{"formula": "ordered In0.5Ga0.5AlO3", "sg": "#146", "xc": "MACE-MPA-0 (machine-learned potential)", "stiffness matrix element C44 [GPa]": 89.41, "Hill-averaged Poisson ratio": 0.281, "polycrystalline longitudinal sound velocity [km s⁻¹]": 7.617, "polycrystalline shear wave velocity [km s⁻¹]": 4.203, "θ_D from the mean sound velocity [K]": 647.8}
{"formula": "ordered W0.5Mo0.5Se2", "sg": "#12", "case": "uniaxial strain ε = -1.5% along [010]", "xc": "CHGNet 0.3.0+D3(BJ) (machine-learned potential)", "volume per atom [Å³ per atom]": 19.8}
{"formula": "WMoTe4", "case": "sheet, +0.8% biaxial strain in its plane", "xc": "LDA", "ionisation energy [eV]": 5.08}
{"formula": "Na2TiWO6", "sg": "#146", "case": "uniaxial strain ε = -0.5% along [11-20]", "xc": "GGA-PBE", "energy relative to the unstrained structure [meV/atom]": 0.134, "uniaxial tensile stress (negative in compression) [GPa]": -0.671}
{"formula": "Ba2ZrTiO6", "sg": "Amm2", "xc": "LDA", "volume per atom [Å³ per atom]": 13.5}
{"formula": "γ-TiAl", "sg": "#123", "case": "P = 3 GPa", "xc": "GGA-PBE", "cell length a [Å]": 2.801, "c-axis lattice parameter [Å]": 4.031, "theoretical density [g/cc]": 3.932, "average distance from each atom to its closest neighbor [Å]": 2.801, "minimum first-shell distance around Ti [Å]": 2.801, "longest Ti bond length in the first coordination shell [Å]": 2.825, "measured": "TiAl (L1_0, P4/mmm) at ambient pressure: density = 3.89 g/cm³; TiAl (tetragonal P4/mmm): a = 2.831, c = 4.067 Å (phase in multiphase Ta-doped Ti-Al alloy, XRD Rietveld refinement)"}
{"formula": "ZrAsBr", "case": "2D slab, +2% in-plane biaxial strain", "xc": "GGA-PBE", "remark": "without LO-TO splitting", "top zone-centre optical mode [cm^-1]": 246}
{"formula": "EuPdCd", "sg": "Pnma", "xc": "PBE+U", "cell length a [Å]": 7.647, "lattice constant b [Å]": 4.414, "c-axis lattice parameter [Å]": 8.813, "measured": "a = 7.459, b = 4.398, c = 8.637 Å (X-ray diffraction, on the paper's own axes)"}